{"compound": "CdHg4SSe4", "space_group": "Imm2", "method": "r2SCAN meta-GGA", "calculated E_gap [eV]": 0.00}
{"compound": "ZnMg2O3", "space_group": "I4/mmm, tetragonal", "system": "-1.6% [001] uniaxial strain", "method": "HSE06 hybrid DFT", "calculated E_gap [eV]": 4.41}
{"compound": "CdMg2O3", "space_group": "P4/nmm, tetragonal", "system": "cell parameters taken from Mg2ZnO3", "method": "HSE06 hybrid DFT", "calculated E_gap [eV]": 2.58}
{"compound": "MnPb2I6", "space_group": "P-31m, trigonal", "method": "HSE06 hybrid DFT", "calculated E_gap [eV]": 3.20}
{"compound": "TiOs2Sn", "space_group": "Fm-3m", "system": "on the lattice of TiOs2Ge", "method": "DFT (PBEsol)", "calculated E_gap [eV]": 0.00}
{"compound": "W4Se5Te3", "space_group": "P3m1", "system": "+2% uniaxial strain along [1-100]", "method": "r2SCAN0", "calculated E_gap [eV]": 1.54}
{"compound": "GaAgSe2O8", "space_group": "C2/m, monoclinic", "system": "cell parameters taken from AgAlSe2O8", "method": "BLYP", "calculated E_gap [eV]": 1.45}
{"compound": "In2ScLaO6", "space_group": "R-3, rhombohedral", "system": "-1.6% [11-20] uniaxial strain", "method": "DFT-LDA", "calculated E_gap [eV]": 2.72}
{"compound": "InRh2Y3", "space_group": "P4/mmm, tetragonal", "method": "HSE06 hybrid DFT", "calculated E_gap [eV]": 0.00}
{"compound": "AlKRbF5", "space_group": "Pmmm, orthorhombic", "system": "[010]–[100] shear strain: +3%", "method": "HSE06 hybrid DFT", "calculated E_gap [eV]": 8.46}
{"compound": "Ga2Hf", "space_group": "Cmcm, orthorhombic", "method": "HSEsol+SOC", "calculated E_gap [eV]": 0.00}
{"compound": "LaRhGa3", "space_group": "I4mm", "system": "on the lattice of LaRhSi3", "method": "HSE06 hybrid DFT", "calculated E_gap [eV]": 0.00}
{"compound": "cubic CeO2", "system": "[001]–[110] shear strain: +4.5%", "observed": "unstrained CeO2 (Fm-3m): band gap 3.2 eV (approximate value)", "method": "r2SCANh", "calculated E_gap [eV]": 3.10}
{"compound": "In3Cu2La", "space_group": "P6/mmm, hexagonal", "method": "HSE06 hybrid DFT", "calculated E_gap [eV]": 0.00}
{"compound": "Hf4C", "space_group": "Pm-3m", "method": "DFT (PBEsol)", "calculated E_gap [eV]": 0.00}
{"compound": "LiTlCd2F4Cl2", "space_group": "I4mm", "system": "at 1 GPa", "method": "DFT (PBEsol)", "calculated E_gap [eV]": 2.14}
{"compound": "Al2GaSb3", "space_group": "Pmn21, orthorhombic", "method": "B1WC", "calculated E_gap [eV]": 1.66}
{"compound": "Ga2NP", "space_group": "R3m, rhombohedral", "system": "+1.5% isotropic strain within the (0001) plane", "method": "HSE06 hybrid DFT", "calculated E_gap [eV]": 0.00}
{"compound": "Cd2BaS3", "space_group": "Immm, orthorhombic", "method": "HSEsol", "calculated E_gap [eV]": 1.76}
{"compound": "Sn5S2Se2Te", "space_group": "R3m, rhombohedral", "system": "cell parameters taken from Ge5S2Se2Te", "method": "HSE06 hybrid DFT", "calculated E_gap [eV]": 0.00}
{"compound": "Pb5Se4Te", "space_group": "R-3m, rhombohedral", "system": "external pressure of 8 GPa", "method": "HSE06 hybrid DFT", "calculated E_gap [eV]": 0.36}
{"compound": "GaZn2Y3", "space_group": "P4/mmm, tetragonal", "method": "HSE06 hybrid DFT", "calculated E_gap [eV]": 0.00}
{"compound": "SnSrF6", "space_group": "R-3m, rhombohedral", "method": "r2SCAN0", "calculated E_gap [eV]": 8.59}
{"compound": "Ni2PdZn3", "space_group": "P4/mmm", "system": "on the lattice of Rh2PdZn3", "method": "DFT (PBEsol)", "calculated E_gap [eV]": 0.00}
{"compound": "SnGaZn4Y6", "space_group": "C2/m, monoclinic", "method": "r2SCAN meta-GGA", "calculated E_gap [eV]": 0.00}
{"compound": "NiNbSi", "space_group": "Imma, orthorhombic", "method": "r2SCAN meta-GGA", "calculated E_gap [eV]": 0.00}
{"compound": "rock salt ZrN", "system": "+3% [111] uniaxial strain", "observed": "unstrained ZrN (Fm-3m): band gap 0 eV (a metal, no gap)", "method": "HSE06 hybrid DFT", "calculated E_gap [eV]": 0.00}
{"compound": "Rb2ZrClI3Br2", "space_group": "Cm", "method": "HSE06 hybrid DFT", "calculated E_gap [eV]": 2.96}
{"compound": "PtRh2Ru", "space_group": "I-4m2, tetragonal", "system": "+1.5% [001] uniaxial strain", "method": "HSE06 hybrid DFT", "calculated E_gap [eV]": 0.00}
{"compound": "RhMnTiGe", "space_group": "F-43m, cubic", "system": "(001) in-plane biaxial strain of +1.6%, no out-of-plane cell relaxation", "method": "HISS", "calculated E_gap [eV]": 1.12}
{"compound": "Pt5SiP", "space_group": "P4/mmm, tetragonal", "method": "HSE06 hybrid DFT", "calculated E_gap [eV]": 0.00}
{"compound": "AlGa2ScN4", "space_group": "P3m1, trigonal", "system": "-1.5% isotropic strain within the (0001) plane", "method": "HSE06 hybrid DFT", "calculated E_gap [eV]": 3.80}